GGA-PBEsol predicts that trigonal PbSrK2Ge2O7 (No. 143) has a volume of 18.1 Å³/atom.

r2SCAN+D3(BJ) gives Sn5SSe9 (P3m1) a volume of 26.0 Å³/atom.

SG4 predicts that cubic titanium gallium oxide (Ti6Ga2O) (No. 225) has a longitudinal speed of sound in a polycrystal of 6.332 km/s, a transverse speed of sound in a polycrystal of 3.251 km/s and an elastic Debye temperature of 445.1 K.

rev-vdW-DF2 gives rhombohedral Sb3InTe6 (No. 160) an energy of formation of -0.16 eV/atom.

SevenNet-0 (machine-learned potential) gives tetragonal ZnPb2STe2 (No. 139) a lowest optical phonon at the zone centre (negative if imaginary) of -144.6 cm⁻¹.

r2SCAN meta-GGA predicts that tetragonal Ru3Ir4 intermetallic (No. 139) has a density of states within about 0.2 eV of the Fermi level of 0.897 states/eV per atom.

GGA-PBEsol predicts that Cd2TiO4 (P4322) has a mean electron mass of 0.41 m_e.

r2SCAN meta-GGA predicts that rhombohedral gold boride (Au4B) (No. 166) (-1.6% biaxial strain parallel to (0001)) (remark: doubtful) has a lattice constant c of 15.68 Å.

HSE06 hybrid DFT predicts that rhombohedral sodium chromium telluride (NaCrTe2) (No. 166) (at the lattice parameters of AgCrTe2) has a net moment of 0.75 μB/atom. Experimentally, unstrained NaCrTe2 (P-3m1) has a saturation moment per atom of 0.65 μB (single crystal, in a saturating field, 2 K, SQUID magnetometry).

r2SCAN meta-GGA gives rhombohedral potassium molybdenum bromide (KMoBr6) (No. 166) a density of 3.913 g/cm³, a mean distance to the nearest neighbour of 2.641 Å, a lattice constant a of 10.07 Å, a lattice constant c of 8.913 Å and a mean distance from the K site to its 12 nearest neighbours of 3.705 Å.

r2SCAN meta-GGA gives Rh7Sn3 (C2/m) (-3% uniaxial strain along [010]) a density of states within about 0.2 eV of the Fermi level of 0.585 states/eV per atom, an energy relative to the unstrained cell of 7.843 meV/atom and a uniaxial stress, positive in tension of -5.184 GPa.

PET-OMat-S (machine-learned potential) predicts that cubic VFe2Al intermetallic (No. 225) (+1% biaxial strain parallel to (001)) has a lowest optical phonon at the zone centre (negative if imaginary) of 224.8 cm⁻¹.

GGA-PBEsol predicts that monoclinic Co4Cu5Ni intermetallic (No. 10) has a density of 9.329 g/cm³, a mean distance to the nearest neighbour of 2.411 Å, a lattice constant a of 4.410 Å, a lattice constant b of 2.434 Å, a lattice constant c of 10.36 Å and a β of the conventional cell of 101.6 °.

GGA-PBEsol gives hexagonal potassium tin phosphide (KSnP) (No. 186) an elastic constant C13 of 15.98 GPa, an elastic constant C33 of 47.18 GPa, an elastic constant C44 of 17.12 GPa, a Poisson's ratio (Hill average) of 0.236, a longitudinal speed of sound in a polycrystal of 4.003 km/s and a transverse speed of sound in a polycrystal of 2.352 km/s.

r2SCAN meta-GGA gives monoclinic TaZrSi3C5 (No. 8) a density of 5.673 g/cm³, a mean distance to the nearest neighbour of 1.933 Å, a lattice constant a of 10.56 Å, a lattice constant b of 3.221 Å, a lattice constant c of 8.196 Å and a β of the conventional cell of 119.0 °.

r2SCAN meta-GGA predicts that rhombohedral titanium vanadium carbide (Ti2V2C3) (No. 160) (at 6 GPa) has a calculated band gap of 0.00 eV.